DFT results

We ran MACE-MPA-0 (machine-learned potential) on LaYTaNbO8 in C2 and found that its energy of mixing from La2TaNbO8 and Y2TaNbO8 in the C2 structure is 10.47 meV/atom. We ran DFT (PBE) on Sb substituting for Ge in Pt3GeSi in Cmcm (1 in 6) and found that its lattice constant a is 3.301 Å, its lattice constant b is 12.47 Å, its lattice constant c is 7.832 Å, its mean distance from the doped site to its 7 nearest neighbours is 2.696 Å and its change in volume per atom is 1.697 %. When ordered Ga0.2Al0.8P in Imm2 is calculated with revPBE+D3(BJ), the hole mass (harmonic mean over directions) is 0.330 m_e. Measurements on MgZn2O3 (alloy, P63mc) find a band gap of 3.99 eV (film, optical transmission). We ran DFT-LDA on MgZn2O3(11-20) in P3m1 (6.4 Å film) and found that its calculated smallest direct gap is 1.843 eV. We ran PET-OMAD-S (machine-learned potential) on a C dopant on a Ge site (C_Ge) in GeSi5 in P-3m1 (1 in 6) and found that its substitution energy is 0.91 eV. We ran hybrid DFT (HSE06) on silicon(110) (5.8 Å film, hydrogen-capped) and found that its ionization energy is 5.30 eV. Experimentally, SnO (P4/nmm) has an optical gap of 4.2 eV (nanostructure, 1 layer, electron energy-loss onset). When a sheet of α-SnO in P4/nmm (1 layer) is calculated with r2SCAN+rVV10, the calculated band gap is 3.35 eV. When a P dopant on a S site (P_S) in a sheet of ordered GeS0.5Se0.5 (under -1.2% of biaxial strain in its plane, 25% P) is calculated with SCAN, the work function is 5.04 eV. When an Al dopant on a Ni site (Al_Ni) (site 2 of 5) in Fe3CoNi8 in Pmmm (12.5% Al) is calculated with LAK (remark: doubtful), the net spin moment of the cell is 15.4 μB. We ran optB88-vdW on a Ga dopant on an In site (Ga_In) in L12 Pt3In in Pm-3m (1 in 8) (remark: doubtful: it includes the strain energy of another functional's geometry) and found that its substitution energy is -0.13 eV. When a neutral Al-on-Cu antisite in CuInAlO4 in R3m (28-atom cell) is calculated with BLYP, the net spin moment of the cell is 2 μB and the largest spin moment on one atom is 0.450 μB. We ran DFT (PBEsol) on ordered W0.5Mo0.5N in P3m1 and found that its lattice constant a is 2.907 Å and its lattice constant c is 6.301 Å. We ran DFT (r2SCAN) on the neutral O vacancy (V_O) (3-fold site) in ordered Ba0.5Ca0.5TiO3 in Amm2 (30-atom cell) (remark: doubtful: the moment doesn't fit the electron count, so bands are partly filled on this k-mesh) and found that its net spin moment of the cell is 1.782 μB and its largest spin moment on one atom is 0.327 μB. We ran r2SCAN+rVV10 on a 2D sheet of Bi3SbTe6 and found that its calculated widest gap near the Fermi level is 1.156 eV and its calculated gap between filled and empty levels is 1.156 eV. We ran rVV10 on a neutral Hg vacancy in HgCdSeTe in R3m (28-atom cell, from the pure elements) (remark: doubtful: it includes the strain energy of another functional's geometry) and found that its defect formation energy is 1.79 eV. When an In dopant on a Mg site (In_Mg) in SrMg2As2 in P-3m1 (under -3% of biaxial strain in the (0001) plane (on the ordered crystal's own axes), 25% In) is calculated with DFT (r2SCAN) (remark: doubtful), the net spin moment of the cell is 0.976 μB. Measurements on undoped La2O3 (P-3m1) find a band gap of 6.0 eV (indirect, approximate). We ran PBEsol0 on a Ba dopant on a La site (Ba_La) in lanthanum oxide in C2/m (under -4.5% of biaxial strain in the (11-20) plane, 16.7% Ba) and found that its calculated widest gap near the Fermi level is 3.096 eV, its calculated gap between filled and empty levels is 2.491 eV, its net spin moment of the cell is 1 μB and its largest spin moment on one atom is 0.647 μB. When ordered InP0.2As0.8 in R3m is calculated with SevenNet-l3i5 (machine-learned potential), the volume is 29.0 Å³/atom. When ordered TiPtGe0.5Si0.5 in R3m is calculated with PET-MAD-S 1.6 (machine-learned potential) (remark: without LO-TO splitting), the top optical phonon is 329 cm-1. We ran DFT (PBEsol) on ordered Hf0.8Zr0.2N(010) in Immm (4.5 Å film) and found that its surface energy is 1.72 J/m2. When the (0001) surface of hexagonal diamond Sn in P63/mmc (11.4 Å film, hydrogen-capped) is calculated with DFT (r2SCAN), the ionization energy is 4.59 eV. We ran DFT (PBE) on a Sb dopant on a W site (Sb_W) in a sheet of ordered W0.5Mo0.5Se2 (1 in 6) and found that its lattice constant a is 3.391 Å, its lattice constant b is 5.868 Å, its height between the outermost atoms is 3.353 Å, its mean distance from the doped site to its 6 nearest neighbours is 2.736 Å and its change in area per atom is 4.161 %. When a 2D sheet of W4As3Te2I3 in Pm (1 layer) is calculated with PBE+D3(BJ) (remark: doubtful), the work function is 4.51 eV. When a neutral native Si interstitial (Si_i) in ordered Ge0.2Si0.8 in Cm (30-atom cell, Si-rich) is calculated with DFT (PBE) (remark: doubtful: it includes the strain energy of another functional's geometry), the defect formation energy is 3.79 eV.